Simulation summary

Pd$_9$Fe$_2$Mn (P4/mmm, tetragonal) by MACE-MPA-0 (machine-learned potential) => energy of formation -0.2 eV per atom
ordered Mg$_{0.2}$Zn$_{0.8}$S (R3m, rhombohedral), at 8 GPa by BLYP => hole mass (harmonic mean over directions) 0.458 m_e
PtHfS$_4$ (P3m1, trigonal) by r²SCAN+D3(BJ) => mean electron mass 0.59 electron masses
L12 Ag$_3$Mg by LDA => volume 16 Å³ per atom [experiment: volume 17.34 Å³/atom (diffraction)]
rock-salt TiN (Fm-3m), +1.6% uniaxial strain along [111] by GFN1-xTB (tight binding) => energy relative to the unstrained cell 2.056 meV/atom, uniaxial stress, positive in tension 4.253 GPa
Hg5Se2Te3 (R3m) by PET-OMat-S (machine-learned potential) => energy of formation -0.2 eV per atom
WZ GaAs, (0001) in-plane biaxial strain of +1.5%, no out-of-plane cell relaxation by Tersoff (force field) => energy relative to the unstrained cell 5.279 meV/atom, mean in-plane stress, positive in tension 2.417 GPa
double perovskite FeCrBi$_2$O$_6$ by r²SCAN => net moment 0.0 μB per atom
IrGa$_2$ (P4/mmm, tetragonal), at the lattice parameters of Ga$_2$Cu by rSCAN => calculated band gap 0.0 eV
fluorite-type CoSi$_2$, under biaxial strain of -2% in the (001) plane by SevenNet-0 (machine-learned potential) => energy relative to the unstrained cell 0.940 meV/atom, mean in-plane stress, positive in tension -0.656 GPa
cubic perovskite SnSrO$_3$ by PBE => volume 14 Å³ per atom [experiment: SnSrO3 (Pnma): volume 13.07 Å³/atom (diffraction)]
ordered Pd$_2$Ge$_{0.75}$Si$_{0.25}$ (Pmm2, orthorhombic) by LDA => density of states within about 0.4 eV of the Fermi level 0.442 states/eV per atom